- Na2ZnGe2Se6 (I4/mcm): DFT (LDA) volume 23.9 Å³/atom; vs observed: volume = 25.62 Å³/atom (293 K, diffraction)
- cubic barium zirconium oxide: revTPSS volume 14.9 Å³/atom; vs observed: volume = 14.73 Å³/atom (diffraction)
- alpha-aluminum(III) oxide: r²SCAN+rVV10 volume 8.5 Å³/atom; vs observed: volume = 8.50 Å³/atom (diffraction)
- CsCu₂I₃ (Cmcm): DFT-PBE (remark: it relaxed far from the starting structure) volume 38.7 Å³/atom; vs observed: volume = 34.94 Å³/atom (diffraction)
- chromic bromide (R3̄): DFT-PBE volume 31.9 Å³/atom; vs observed: volume = 25.74 Å³/atom (diffraction)
- A15 Ti₃Ir (Pm3̄n): r²SCAN+D4 volume 15.6 Å³/atom; vs observed: volume = 15.64 Å³/atom (diffraction)
- vacancy-ordered double perovskite cesium hexaiodotellurate(IV): B3LYP volume 52.9 Å³/atom
- K₃CdB₅O₁₀ (P2₁/c): r²SCAN0 volume 13.3 Å³/atom; vs observed: volume = 13.75 Å³/atom (296 K, diffraction)
- orthorhombic rhodium monogermanide: r²SCAN+D4 volume 14.9 Å³/atom; vs observed: volume = 15.01 Å³/atom (diffraction)
- LiGdF4 (I41/a): optB86b-vdW volume 12.5 Å³/atom
- BaHo2ZnO5 (Pnma): r²SCAN+rVV10 volume 13.4 Å³/atom; vs observed: volume = 13.85 Å³/atom (diffraction)
- Tl₂Hg₃Se₄ (C2/c): MS2 volume 27.9 Å³/atom; vs observed: volume = 27.26 Å³/atom (293 K, diffraction)
- cerium tetraboride (P4/mbm): r²SCAN+D4 volume 10.4 Å³/atom; vs observed: volume = 10.62 Å³/atom (diffraction)
- strontium tantalum gallium silicate (P321): HSEsol volume 12.9 Å³/atom; vs observed: volume = 13.15 Å³/atom (diffraction)
- L21 Ru₂MnGe: BLYP volume 14.2 Å³/atom
- type-II clathrate Na₃Si₁₇: r²SCAN+D4 volume 19.8 Å³/atom